Simulation summary

LDA run on wurtzite-kesterite Ag2ZnSiS4, +3% (010) biaxial strain finished: calculated lowest direct bandgap = 1.532 eV; vs experiment: unstrained Ag2ZnSiS4 (Pc): optical gap 3.28 eV (at an unstated temperature, by diffuse reflectance spectroscopy)
HSE run on Ga2Al3PBi4 (R3m), cell parameters taken from Ga2Al3PSb4 finished: density of electronic states g(E) within roughly 0.2 eV on either side of the Fermi level = 0.022 states/eV per atom
rVV10 run on Hg2AsI2 (P-1), at 2 GPa finished: wavenumber of the lowest-lying optical phonon at the Brillouin zone centre (negative if imaginary) = 26.34 cm^-1
GGA-PBEsol run on AuCoPd2As2 (P-4m2) finished: density of electronic states g(E) within roughly 0.2 eV on either side of the Fermi level = 0.654 states/eV per atom, spin polarisation near the Fermi level = 1.26 %, largest atomic spin magnetic moment = 1.158 μB
GGA-PBEsol run on In2S3 (Imm2), +2% uniaxial strain along [100] (remark: doubtful) finished: total (electronic + ionic) dielectric constant = 13.4; vs experiment: unstrained In2S3 (I41/amd): static permittivity 13.5
TM run on Ta4FeCo (I422), +4.5% shear strain between [110] and [001] finished: density of electronic states g(E) within roughly 0.2 eV on either side of the Fermi level = 0.978 states/eV per atom, E(ε) − E(0) = 6.909 meV/atom, σ_shear = 3.259 GPa
HSE run on YSH (P63/mmc), +2% (11-20) biaxial strain finished: εzz (z normal to the (11-20) plane) = -0.885 %
HSE run on Mg2Hg2TeSe3 (Cm) finished: mean separation ⟨d⟩ between selenium and its 4 closest neighbors = 2.642 Å, mean separation ⟨d⟩ between tellurium and its 4 closest neighbors = 2.783 Å
AM05 run on Mg3Rh2Au (Cmmm), cell parameters taken from Mg3Rh2Ni finished: density of electronic states g(E) within roughly 0.2 eV on either side of the Fermi level = 0.217 states/eV per atom
r²SCAN run on LuLi5F8 (I-4m2) (remark: without LO-TO splitting) finished: highest phonon wavenumber at q = 0 (without LO–TO splitting) = 566 cm^-1
mTASK run on Ag3AlGa2Se6 (P31m) (remark: doubtful) finished: reciprocal of the direction-averaged inverse hole effective mass = 0.487 m_e
vdW-DF2 run on CaMg2Ni2 (I4/mmm) finished: density of electronic states g(E) within roughly 0.2 eV on either side of the Fermi level = 0.487 states/eV per atom
PET-OMAD-S (machine-learned potential) run on LaPtSi2 (R-3m) finished: Hill shear modulus = 55.12 GPa, modulus of elasticity (Hill average) = 142.2 GPa, elastic stiffness constant C11 = 226.4 GPa, elastic stiffness constant C12 = 97.07 GPa, elastic stiffness constant C13 = 63.81 GPa, elastic stiffness constant C33 = 147.2 GPa
DD-r²SCANH run on MgCd2ZnS4 (Pmm2) finished: calculated lowest direct bandgap = 3.493 eV
GGA-PBEsol run on Cs2Rb2NaAg3S4 (Fmm2) finished: V/N = 26.2 Å³/atom
MACE-MPA-0 (machine-learned potential) run on NbNiAs (P-62m) (remark: without LO-TO splitting) finished: highest phonon wavenumber at q = 0 (without LO–TO splitting) = 240 cm^-1
r²SCAN run on CaPdAl6 (P4/mmm), -1.6% (001) biaxial strain (remark: doubtful) finished: E(ε) − E(0) = 2.766 meV/atom
rVV10 run on In2Sb2Te5Se (Pm) finished: V/N = 32.2 Å³/atom
AK13 run on indium(III) arsenate (I41/a) (remark: doubtful) finished: reciprocal of the direction-averaged inverse hole effective mass = 3.326 m_e
r²SCAN+SOC run on SrAuZn2Sn (I4mm) finished: density of electronic states g(E) within roughly 0.2 eV on either side of the Fermi level = 0.336 states/eV per atom
r²SCAN run on RhAsSe (P213) finished: density = 8.021 g/cm³, ⟨dNN⟩ = 2.443 Å, unit cell dimension a = 5.969 Å, average distance from the As site to its 4 nearest neighbors = 2.454 Å; vs experiment: RhAsSe (pyrite type, Pa-3): density 8.16 g/cm³ (298 K, X-ray density)
SCAN+rVV10 run on Zn3CoN (P4/mmm), uniaxial strain ∥ [001]: +1% finished: net magnetic moment μ = 0.17 Bohr magnetons per atom
rVV10 run on W4SeS3Te4 (Cm) finished: formation energy = -0.36 eV/atom
HISS run on SrZnSi (P63/mmc) finished: wavenumber of the lowest-lying optical phonon at the Brillouin zone centre (negative if imaginary) = 91.77 cm^-1
HLE16 run on Ba2AgAs (Fm-3m) finished: reciprocal of the direction-averaged inverse hole effective mass = 0.362 m_e
PET-OMAD-S (machine-learned potential) run on In2TeS5 (P1) finished: bulk elastic modulus = 19 GPa
GGA-PBEsol run on ScTiIr (P-62m) finished: bulk elastic modulus = 144 GPa
r²SCAN run on LiRbKSb (F-43m) finished: formation energy = -0.28 eV/atom
r²SCAN+rVV10 run on nickel monogermanide (P4/nmm) finished: formation energy = -0.17 eV/atom
GGA-PBEsol run on Au2GaSb (R3m) finished: formation energy = -0.09 eV/atom
r²SCAN run on Y4Rh4PbSi3 (I4mm) finished: density = 7.357 g/cm³, ⟨dNN⟩ = 2.657 Å, unit cell dimension a = 5.880 Å, c = 13.82 Å, mean separation ⟨d⟩ between silicon and its 4 closest neighbors = 2.463 Å, mean separation ⟨d⟩ between lead and its 4 closest neighbors = 2.762 Å
SevenNet-0 (machine-learned potential) run on Fe6ZnGe (P4/mmm), +0.8% (001) biaxial strain (remark: without LO-TO splitting) finished: highest phonon wavenumber at q = 0 (without LO–TO splitting) = 226 cm^-1